First-principles data

We ran DFT-PBEsol on Co2Ni9As (cobalt nickel arsenide) (P4/mmm) and found that its calculated band gap is 0.00 eV.
We ran evGW0@PBEsol on K8NaLi3Sb4 (potassium sodium lithium antimonide) (Imm2) and found that its calculated band gap is 1.21 eV.
We ran DFT (r2SCAN) on PbTiAs2O8 (P-3) (with the lattice vectors of BaTiAs2O8) and found that its calculated band gap is 3.23 eV.
We ran DFT (r2SCAN) on NiPdPb2O8 (nickel palladium lead oxide) (Imm2) and found that its calculated band gap is 0.00 eV.
When 4H-GaSe (uniaxial ε_[1-100] = +2.4%, ε_⊥ = 0) is calculated with HSE06+D3, the calculated band gap is 1.66 eV. In the lab, GaSe (P63mc) shows a band gap of 3.5 eV (film, 1 layer, 77 K, scanning tunnelling spectroscopy).
When Cd2HfZrN4 (cadmium hafnium zirconium nitride) (P2/m) is calculated with DFT (r2SCAN), the calculated band gap is 2.10 eV.
We ran hybrid DFT (HSE06) on RbLiMoO4 (P31c) (+1% biaxial strain in the (0001) plane, other dimensions held) and found that its calculated band gap is 6.20 eV.
When La5As4Bi (I4/mmm) is calculated with hybrid DFT (HSE06), the calculated band gap is 0.00 eV.
We ran DFT (r2SCAN) on Si7GeSn6 (Imm2) and found that its calculated band gap is 0.00 eV.
We ran vdW-DF-cx on Pd2Al intermetallic (P63/mmc) and found that its calculated band gap is 0.00 eV.
We ran sX-LDA on Sc2InTe (scandium indium telluride) (P63/mmc) and found that its calculated band gap is 0.00 eV.
We ran TM on BaAu2AlSn intermetallic (P4/nmm) (under 1.5 GPa pressure) and found that its calculated band gap is 0.00 eV.